Calculated properties

* In4NAs2Bi (space group Cm): GGA-PBEsol volume 26.7 Å3/atom
* Sc2Se3 (space group P21/m): GGA-PBEsol volume 23.7 Å3/atom
* Ti2CoNi3Al10 (space group Amm2): GGA-PBEsol volume 13.6 Å3/atom
* Ga5P3Sb2 (space group Imm2): r2SCAN+D3(BJ) volume 23.0 Å3/atom
* V3Co7 (space group C2/m): MEAM (force field) volume 11.3 Å3/atom
* Fe5Pt4 (space group I4/mmm): PET-OMat-S (machine-learned potential) volume 12.6 Å3/atom
* Sr3In4Al2 (space group C2/m): r2SCAN+D3(BJ)-ATM volume 28.7 Å3/atom
* V2W2B3C (space group Cm): GGA-PBEsol volume 9.4 Å3/atom
* BiSb3S3Te3 (space group Pm): HSE06+D3 volume 30.3 Å3/atom
* PuSe (space group Fm-3m): rVV10 volume 26.3 Å3/atom; vs experiment: volume = 24.05 Å³/atom (diffraction)
* YAg2Al (space group Fm-3m): r²SCAN volume 19.7 Å3/atom
* Zr3AlSe (space group Cmcm): HSE12s volume 21.3 Å3/atom
* CsRbCdSnTe4 (space group I222): r²SCAN volume 39.1 Å3/atom
* BaTeS3 (space group Pnma): GGA-PBEsol volume 26.9 Å3/atom
* Hf4RhCu (space group P4/mmm): PET-OMAD-S (machine-learned potential) volume 18.2 Å3/atom
* AuCuAg2 (space group P4/mmm): HSE volume 16.3 Å3/atom
* SnPtS4 (space group P2/m): HSE06+D3 volume 21.0 Å3/atom
* Sc3Bi2Te (space group C2/c): GGA-PBEsol volume 25.6 Å3/atom
* NbGe (space group P213): PET-OMAD-S (machine-learned potential) volume 16.6 Å3/atom
* La6Al7 (space group R-3m): r²SCAN volume 25.2 Å3/atom
* Ba2InO4 (space group I4/mmm): r²SCAN volume 16.9 Å3/atom
* NiAgCu2Al6 (space group Cm): PET-OMat-S (machine-learned potential) volume 15.3 Å3/atom
* ZrRu2Ge2 (space group I4/mmm): HSE volume 16.4 Å3/atom
* Sr2UCu2S5 (space group C2/m): r²SCAN volume 21.8 Å3/atom